According to PBE+D3(BJ), TaSTe (space group P-6m2, hexagonal) has a DOS near EF (about ±0.2 eV) of 1.110 states/eV per atom.
According to PBE, Li6PBi (space group P-6m2) (-0.75% biaxial strain in the (0001) plane) has a strain component in the direction normal to (0001) of 0.051 %.
According to PET-OMat-S (machine-learned potential), FeMnC2O6 (space group R-3, rhombohedral) has a shear modulus (VRH average) of 47.48 GPa, a Young's modulus (Voigt–Reuss–Hill average) of 123.1 GPa, an elastic modulus C11 of 202.8 GPa, an elastic modulus C12 of 77.61 GPa, an elastic modulus C13 of 60.97 GPa and an elastic modulus C33 of 128.9 GPa.
At the SevenNet-0 (machine-learned potential) level, Cd2Mg6CN (space group P4/mmm, tetragonal) shows a shear modulus (VRH average) of 26.41 GPa, a Young's modulus (Voigt–Reuss–Hill average) of 70.01 GPa, an elastic modulus C11 of 103.6 GPa, an elastic modulus C12 of 49.11 GPa, an elastic modulus C13 of 49.46 GPa and an elastic modulus C33 of 99.30 GPa.
At the MACE-MPA-0 (machine-learned potential) level, B2 RuAl (space group Pm-3m, cubic) shows a longitudinal wave velocity of the polycrystalline aggregate of 6.707 km s⁻¹, a transverse sound velocity vt of the polycrystalline aggregate of 3.931 km s⁻¹ and a θD from elastic constants of 543.3 K.
At the SevenNet-l3i5+D3(BJ) (machine-learned potential) level, NaLi7O4 (space group Cm) (-0.5% biaxial strain in the (010) plane) shows an elastic strain energy of 0.203 meV atom⁻¹ and an average in-plane normal stress (+ tensile, − compressive) of -0.765 GPa.
According to LDA, wurtzite AlN (space group P63mc) (-0.8% biaxial strain in the (10-10) plane) has a static dielectric constant κ of 8.3. As measured, unstrained AlN (hexagonal, P63mc) has a static permittivity of 8.5.
According to PBE, AlGaNAs (space group P3m1, trigonal) (+1% biaxial strain parallel to (0001)) has a cell volume per atom of 17.4 Å^3/atom.
According to PBEsol, Cr4AlCuS8 (space group F-43m, cubic) (under 4 GPa) has a magnetization M of 0.85 μ_B/atom.
At the PBE level, WC-type niobium(III) nitride (remark: without LO-TO splitting) shows an ω_max(Γ) of 521 cm^-1.
According to PBE, Al4Te2SeS (space group Pm, monoclinic) (+1% biaxial strain parallel to (100)) has a cell volume per atom of 29.4 Å^3/atom.
According to optB86b-vdW, dimanganese arsenide (Mn2As) (space group P-62m, hexagonal) has a theoretical bandgap of 0.00 eV.
According to PBEsol, Al3P2As (space group P3m1, trigonal) has a formation enthalpy of -0.52 eV/atom.
According to PBE, Mn2MgSrO5 (space group Pmmm, orthorhombic) (remark: not the ground state; doubtful: it includes the strain energy of another functional's geometry) has a formation enthalpy of -1.97 eV/atom.
According to PBEsol, Ag2Li3F5 (space group Immm, orthorhombic) (-1.6% biaxial strain parallel to (001)) has a lattice parameter a of 2.827 Å, a lattice parameter b of 4.327 Å, a lattice constant c of 16.79 Å, a calculated density of 5.362 g cm⁻³, an average nearest-neighbor distance of 2.028 Å and a minimum first-shell distance around Ag of 2.280 Å.
According to PBE, Cu2NiCo (space group P3m1, trigonal) (-1% biaxial strain parallel to (0001)) has a cell volume per atom of 11.3 Å^3/atom.
At the PBE level, anatase titanium(IV) oxide (+3% biaxial strain parallel to (001)) shows a cell volume per atom of 11.9 Å^3/atom. In the lab, unstrained TiO2 (I41/amd) shows a volume of 11.37 Å³/atom (298 K, diffraction).
At the GW (G₀W₀@PBE) level, InYAl2N4 (space group P3m1) shows a theoretical bandgap of 2.30 eV.
At the PBE+U level, CoCa3Ge5O14 (space group P321, trigonal) shows a formation enthalpy of -2.45 eV/atom.
At the revPBE level, hafnium(IV) silicate (HfSiO4) (space group F-43m, cubic) shows a cell volume per atom of 24.1 Å^3/atom. Experimentally, HfSiO4 (I41/amd) has a volume of 10.73 Å³/atom (diffraction).
According to r2SCAN, Sr2TiNbO6 (space group P4/mmm) (+3% biaxial strain in the (001) plane, other dimensions held) has an average nearest-neighbor distance of 2.184 Å, a minimum first-shell distance around O of 1.992 Å and a distance from O to its farthest first-shell neighbor of 2.050 Å.
According to LDA, InB7P8 (space group Imm2, orthorhombic) has a DOS near EF (about ±0.4 eV) of 0.055 states/eV per atom.
According to r2SCAN, ThCN (space group C2/m, monoclinic) has a cell volume per atom of 17.0 Å^3/atom.
At the SCAN level, CuSnO2 (space group P4mm, tetragonal) (remark: doubtful) shows a total density of states (TDOS) at EF of 0.363 states/eV per atom and a mean Fermi speed of 3.859 10⁵ m/s.